| Crystal | Space group | System | Method | Remark | Result | observed |
|---|---|---|---|---|---|---|
| rock-salt KI | - | - | DFT (LDA) | - | G_VRH 7.48 GPa; E_VRH 19.53 GPa; stiffness matrix element C11 42.24 GPa; stiffness matrix element C12 3.86 GPa; stiffness matrix element C44 3.50 GPa | shear modulus 5.91 GPa (rock salt, single crystal, 300 K, Hill average of single-crystal constants, ultrasonic pulse), Young's modulus 14 GPa, C11 27.1 GPa (ultrasonic pulse technique), C12 4.5 GPa (295 K), C44 3.64 GPa (cubic, single crystal, 300 K) |
| bcc Ti | - | - | PET-OMat-S (machine-learned potential) | doubtful: the cell is unstable against strain in DFT | G_VRH 13.35 GPa; E_VRH 38.23 GPa; stiffness matrix element C11 97.62 GPa; stiffness matrix element C12 92.07 GPa; stiffness matrix element C44 32.41 GPa; Poisson's ratio (Hill) 0.432 | shear modulus 15.3 GPa (β (bcc), 1273 K, average computed from measured single-crystal constants); Ti (P63/mmc): Poisson's ratio 0.32 (298 K); Ti (α, P63/mmc): Young's modulus 105 GPa (commercially pure) |
| MoReCu2O6 | R-3, no. 148 | - | MACE-MPA-0 (machine-learned potential) | - | G_VRH 46.67 GPa; E_VRH 128.0 GPa; stiffness matrix element C11 240.3 GPa; stiffness matrix element C12 148.8 GPa; stiffness matrix element C13 132.3 GPa; stiffness matrix element C33 200.9 GPa | - |
| In3As2P | P3m1 | - | DFT-PBEsol | doubtful | G_VRH 25.31 GPa; E_VRH 66.43 GPa; stiffness matrix element C11 96.43 GPa; stiffness matrix element C12 46.47 GPa; stiffness matrix element C13 33.81 GPa; stiffness matrix element C33 109.8 GPa | - |
| Al2GaAs3 | P3m1, no. 156 | fixed GaAl2P3 cell | PET-MAD-S 1.6 (machine-learned potential) | - | G_VRH 41.13 GPa; E_VRH 109.8 GPa; stiffness matrix element C11 176.6 GPa; stiffness matrix element C12 82.89 GPa; stiffness matrix element C13 72.38 GPa; stiffness matrix element C33 187.1 GPa | - |
| Al10MoNb | P312, no. 149 | - | PET-OMat-S (machine-learned potential) | - | G_VRH 90.23 GPa; E_VRH 212.8 GPa; stiffness matrix element C11 211.7 GPa; stiffness matrix element C12 47.41 GPa; stiffness matrix element C13 62.42 GPa; stiffness matrix element C33 228.5 GPa | - |
| low cristobalite (SiO2) | - | - | PET-OMAD-S (machine-learned potential) | - | G_VRH 37.87 GPa; E_VRH 55.61 GPa; stiffness matrix element C11 50.57 GPa; stiffness matrix element C12 1.77 GPa; stiffness matrix element C13 -8.37 GPa; stiffness matrix element C33 40.23 GPa | shear modulus 39.1 GPa (single crystal, Brillouin scattering), Young's modulus 65 GPa (low cristobalite, 296 K), C11 59.4 GPa (single crystal, Brillouin scattering), C12 3.8 GPa (Brillouin scattering), C13 -4.4 GPa (Brillouin scattering), C33 42.4 GPa (Brillouin scattering) |
| Ga6P4SbAs | Cm, no. 8 | - | GFN1-xTB (tight binding) | - | G_VRH 33.83 GPa; E_VRH 86.51 GPa; Poisson's ratio (Hill) 0.279; Vickers hardness HV from an empirical formula 5.109 GPa; polycrystalline longitudinal sound velocity 5.046 km/s; transverse wave speed cT in a polycrystalline solid 2.796 km/s | - |
| LiSbTe2 | R-3m | - | PET-MAD-S 1.6 (machine-learned potential) | - | G_VRH 20.00 GPa; E_VRH 49.15 GPa; stiffness matrix element C11 61.69 GPa; stiffness matrix element C12 17.47 GPa; stiffness matrix element C13 17.14 GPa; stiffness matrix element C33 47.21 GPa | - |
| ZnMn | Pm-3m, no. 221 | - | MACE-MPA-0 (machine-learned potential) | - | G_VRH 34.15 GPa; E_VRH 92.28 GPa; stiffness matrix element C11 104.7 GPa; stiffness matrix element C12 102.4 GPa; stiffness matrix element C44 108.4 GPa; Poisson's ratio (Hill) 0.351 | - |
| CoNa2SiO4 | C2/m, no. 12 | - | PET-OMat-S (machine-learned potential) | - | G_VRH 82.12 GPa; E_VRH 200.8 GPa; Poisson's ratio (Hill) 0.223; polycrystalline longitudinal sound velocity 7.466 km/s; transverse wave speed cT in a polycrystalline solid 4.459 km/s; ΘD (elastic) 684.2 K | - |
| GaN | - | - | PBEsol+D3(BJ) | - | G_VRH 100.9 GPa; E_VRH 255.9 GPa; stiffness matrix element C11 330.4 GPa; stiffness matrix element C12 125.4 GPa; stiffness matrix element C13 92.72 GPa | shear modulus 118 GPa, Young's modulus 295 GPa (nanoindentation), C11 373 GPa (wurtzite, single crystal, GaN substrate), C12 145 GPa (298 K), C13 108 GPa (wurtzite) |
| Cs2S | P63/mmc | on the lattice of Cs2Se | PBE+D3 | - | G_VRH 5.63 GPa; E_VRH 14.45 GPa; stiffness matrix element C11 20.12 GPa; stiffness matrix element C12 14.73 GPa; stiffness matrix element C13 4.40 GPa | - |
| In2Sb2SeTe5 | Cm | - | PET-OMAD-S (machine-learned potential) | - | G_VRH 16.63 GPa; E_VRH 43.14 GPa | - |
| Cu3Co | Pmm2, no. 25 | - | PET-OMat-S (machine-learned potential) | - | G_VRH 57.48 GPa; E_VRH 153.4 GPa; Poisson's ratio (Hill) 0.335; polycrystalline longitudinal sound velocity 5.083 km/s; transverse wave speed cT in a polycrystalline solid 2.534 km/s; ΘD (elastic) 374.2 K | - |
| TiMoC2 | P4/mmm | - | PET-OMAD-S (machine-learned potential) | - | G_VRH 152.2 GPa; E_VRH 386.2 GPa; stiffness matrix element C11 481.4 GPa; stiffness matrix element C12 220.6 GPa; stiffness matrix element C13 128.5 GPa; stiffness matrix element C33 585.6 GPa | - |
| tetragonal TlSe | I4/mcm | - | PET-OMat-S (machine-learned potential) | - | G_VRH 7.67 GPa; E_VRH 20.42 GPa; stiffness matrix element C11 29.67 GPa; stiffness matrix element C12 13.28 GPa; stiffness matrix element C13 10.78 GPa; stiffness matrix element C33 56.73 GPa | - |
| MgGeAs2 | Pna2_1, no. 33 | - | PET-OMat-S (machine-learned potential) | - | G_VRH 25.12 GPa; E_VRH 64.67 GPa; Poisson's ratio (Hill) 0.287; polycrystalline longitudinal sound velocity 4.589 km/s; transverse wave speed cT in a polycrystalline solid 2.508 km/s; ΘD (elastic) 282.4 K | - |
| W | Fm-3m | - | GFN1-xTB (tight binding) | doubtful: the cell is unstable against strain in DFT | G_VRH 35.39 GPa; E_VRH 102.0 GPa; stiffness matrix element C11 295.8 GPa; stiffness matrix element C12 282.1 GPa; stiffness matrix element C44 87.94 GPa | W (Im-3m): Young's modulus 415 GPa (polycrystal, annealed, 99.5 wt% W); W (bcc, Im-3m): shear modulus 160.6 GPa |
| HfNbO4 | R-3m | - | SevenNet-l3i5 (machine-learned potential) | - | G_VRH 79.66 GPa; E_VRH 215.6 GPa; stiffness matrix element C11 346.3 GPa; stiffness matrix element C12 180.9 GPa; stiffness matrix element C13 210.9 GPa; stiffness matrix element C33 305.3 GPa | - |
| HfZrSnO6 | P3m1 | - | SevenNet-0 (machine-learned potential) | - | G_VRH 85.46 GPa; E_VRH 225.8 GPa; stiffness matrix element C11 338.1 GPa; stiffness matrix element C12 136.2 GPa; stiffness matrix element C13 181.3 GPa; stiffness matrix element C33 236.2 GPa | - |
| corundum-type Tl2O3 | - | - | DFT-PBE | doubtful | G_VRH 31.93 GPa; E_VRH 87.30 GPa; stiffness matrix element C11 184.0 GPa; stiffness matrix element C12 113.7 GPa; stiffness matrix element C13 74.77 GPa; stiffness matrix element C33 126.2 GPa | - |
| ordered NbAs0.75P0.25 | P1, no. 1 | P1 ordered phase, 50% dissimilar pairs | SevenNet-0 (machine-learned potential) | - | G_VRH 50.62 GPa; E_VRH 136.0 GPa; frequency of the highest optical mode at Γ in the computed cell 330.1 cm⁻¹; total energy with respect to the Cm-ordered phase 9.000 meV per atom; Poisson's ratio (Hill) 0.343; polycrystalline longitudinal sound velocity 5.347 km/s | - |
| ordered Ga0.75Al0.25Sb | P-4m2, no. 115 | - | DFT-PBE | - | G_VRH 28.05 GPa; E_VRH 69.73 GPa; stiffness matrix element C11 86.65 GPa; stiffness matrix element C12 17.42 GPa; stiffness matrix element C13 31.70 GPa; stiffness matrix element C33 71.74 GPa | - |